Computed values

Task: estimate the HSE result for ordered Co$_2$Hf$_{0.5}$Zr$_{0.5}$Ge$_2$ (Cmmm, No. 65).
Answer: density of states within about 0.4 eV of the Fermi level 0.335 states/eV per atom, shear modulus (Hill average) 99.76 GPa, Young's modulus (Hill average) 253.7 GPa, highest zone-centre vibration of the computed cell 349.6 cm⁻¹, energy of mixing from Co2ZrGe2 and Co2HfGe2 in the I4/mmm structure -0.064 meV/atom and Poisson's ratio (Hill average) 0.271

Task: estimate the HSE result for Ti5HfCN5 (P3m1).
Answer: density of states within about 0.4 eV of the Fermi level 0.290 states/eV per atom

Q: What does r2SCAN+rVV10 give for L21 VCo$_2$Al?
A: The density of states within about 0.4 eV of the Fermi level is 0.363 states/eV per atom, the spin polarisation near the Fermi level is 89.43 % and the largest spin moment on one atom is 1.108 μB.
Experiment gives it an ordered moment of 0.92 μB (for Co).

Task: estimate the r2SCAN-L result for BaRuIrGe$_2$ (F222, No. 22).
Answer: density of states within about 0.4 eV of the Fermi level 0.393 states/eV per atom

Q: What does OFR2 give for ZnCd$_5$O$_6$ (R32, No. 155)?
A: The density of states within about 0.4 eV of the Fermi level is 0.219 states/eV per atom.

Task: estimate the GGA-PBEsol result for YSc2Rh3Ni3In3 (Imm2).
Answer: density of states within about 0.4 eV of the Fermi level 0.645 states/eV per atom, shear modulus (Hill average) 29.30 GPa, Young's modulus (Hill average) 82.21 GPa, highest zone-centre vibration of the computed cell 243.7 cm⁻¹, energy of mixing from ScRhNiIn and YRhNiIn in the F-43m structure 3.573 meV/atom and Poisson's ratio (Hill average) 0.403

Q: What does OFR2 give for CaPd$_2$SiAs (Fmm2, No. 42)?
A: The density of states within about 0.4 eV of the Fermi level is 0.458 states/eV per atom.

Task: estimate the optPBE-vdW result for ordered Cu$_2$Si$_{0.5}$Ge$_{0.5}$Te$_3$ (Cm, No. 8).
Answer: density of states within about 0.4 eV of the Fermi level 0.275 states/eV per atom and energy of mixing from Cu2GeTe3 and Cu2SiTe3 in the Imm2 structure -1.214 meV/atom

Task: estimate the r2SCAN+D3(BJ) result for ZrMoS$_4$ (Pmmn, No. 59) (under uniaxial strain of +1.2% in the [100] direction).
Answer: density of states within about 0.4 eV of the Fermi level 0.548 states/eV per atom, energy relative to the unstrained cell 1.516 meV/atom and uniaxial stress, positive in tension 1.719 GPa

Q: What does DFT-LDA give for V$_2$CrS$_6$ (P$\bar{3}$1m, No. 162)?
A: The density of states within about 0.4 eV of the Fermi level is 0.704 states/eV per atom, the spin polarisation near the Fermi level is -5.64 % and the largest spin moment on one atom is 1.855 μB.

Q: What does HSE give for Au₄Te₂SeS (Cm, no. 8) (remark: doubtful: it relaxed to a cell whose proportions differ from the given one's by over 8%)?
A: The density of states within about 0.4 eV of the Fermi level is 0.206 states/eV per atom, the highest zone-centre vibration of the computed cell is 278.4 cm⁻¹ and the energy of mixing from Au2TeS and Au2TeSe in the Cmc21 structure is 7.101 meV/atom.

Task: estimate the N12 result for V6CN5 (Amm2) (on the lattice of Ta6CN5).
Answer: density of states within about 0.4 eV of the Fermi level 0.361 states/eV per atom

Q: What does AM05 give for VSiGe (P3$_2$12, No. 153)?
A: The density of states within about 0.4 eV of the Fermi level is 0.495 states/eV per atom and the energy of mixing from VGe2 and VSi2 in the P6222 structure is 35.52 meV/atom.

Task: estimate the r²SCAN result for Ti$_2$NbAlC$_2$ (P3m1, No. 156).
Answer: density of states within about 0.4 eV of the Fermi level 0.315 states/eV per atom

Task: estimate the HSE result for Ga3AlSb2PN (Pm).
Answer: density of states within about 0.4 eV of the Fermi level 0.080 states/eV per atom, shear modulus (Hill average) 45.70 GPa, Young's modulus (Hill average) 114.2 GPa, highest zone-centre vibration of the computed cell 528.6 cm⁻¹, energy of mixing from Ga3AlSb3N and Ga3AlP3N in the Pmm2 structure 13.38 meV/atom and Poisson's ratio (Hill average) 0.249

Q: What does HSE give for Fe4CoNi (P2/m)?
A: The density of states within about 0.4 eV of the Fermi level is 0.358 states/eV per atom, the spin polarisation near the Fermi level is -37.87 % and the largest spin moment on one atom is 3.318 μB.

Q: What does r2SCAN+rVV10 give for ordered Zr$_{0.5}$Ti$_{0.5}$TaNb$_2$Ge$_2$ (I4mm, No. 107)?
A: The density of states within about 0.4 eV of the Fermi level is 0.422 states/eV per atom and the energy of mixing from TiTaNb2Ge2 and ZrTaNb2Ge2 in the P4mm structure is 6.106 meV/atom.

Q: What does vdW-DF-cx give for WPtMo2S8 (P-6m2)?
A: The density of states within about 0.4 eV of the Fermi level is 0.254 states/eV per atom.

Task: estimate the HISS result for Lu$_2$Pt$_2$Ga (C2/m, No. 12).
Answer: density of states within about 0.4 eV of the Fermi level 0.418 states/eV per atom

Task: estimate the r2SCAN+SOC result for Mg2HfZr3In6 (I4mm).
Answer: density of states within about 0.4 eV of the Fermi level 0.492 states/eV per atom

Q: What does PBEsol+SOC give for ZrMoTiTe$_6$ (R3, No. 146)?
A: The density of states within about 0.4 eV of the Fermi level is 0.610 states/eV per atom, the largest spin moment on one atom is 1.002 μB and the largest orbital moment on one atom, in size is 0.012 μB.

Task: estimate the DFT-LDA result for CrMoSi4C6 (P3m1).
Answer: density of states within about 0.4 eV of the Fermi level 0.301 states/eV per atom, spin polarisation near the Fermi level 13.71 % and largest spin moment on one atom 1.852 μB

Task: estimate the HSE result for LaPd2As2 (Fmmm).
Answer: density of states within about 0.4 eV of the Fermi level 0.236 states/eV per atom

Q: What does TASK give for Ni$_2$CrS$_4$ (I$\bar{4}$2m, No. 121)?
A: The density of states within about 0.4 eV of the Fermi level is 0.765 states/eV per atom.

Task: estimate the HSE result for AuAg (Pmma, No. 51).
Answer: density of states within about 0.4 eV of the Fermi level 0.241 states/eV per atom

Task: estimate the mBEEF result for Hf3Co6Al2In (Immm).
Answer: density of states within about 0.4 eV of the Fermi level 0.462 states/eV per atom, spin polarisation near the Fermi level 35.53 % and largest spin moment on one atom 0.822 μB

Q: What does DFT-LDA give for Ti2NbAl9 (Fmmm)?
A: The density of states within about 0.4 eV of the Fermi level is 0.365 states/eV per atom.

Q: What does r²SCAN give for corundum-type dititanium trioxide (R$\bar{3}$c, No. 167)?
A: The density of states within about 0.4 eV of the Fermi level is 0.533 states/eV per atom and the highest zone-centre vibration of the computed cell is 549.5 cm⁻¹.

Task: estimate the r²SCAN result for Y$_6$P$_3$TeS$_2$ (C2/m, No. 12).
Answer: density of states within about 0.4 eV of the Fermi level 0.327 states/eV per atom

Q: What does r²SCAN give for Rh$_4$Ni (C2/m, No. 12)?
A: The density of states within about 0.4 eV of the Fermi level is 1.306 states/eV per atom, the spin polarisation near the Fermi level is -8.95 % and the largest spin moment on one atom is 0.883 μB.

Task: estimate the rMS-RPBEl result for D1a WNi$_4$.
Answer: density of states within about 0.4 eV of the Fermi level 1.017 states/eV per atom

Q: What does LAK give for TaWMo$_2$S$_8$ (P3m1, No. 156)?
A: The density of states within about 0.4 eV of the Fermi level is 0.174 states/eV per atom.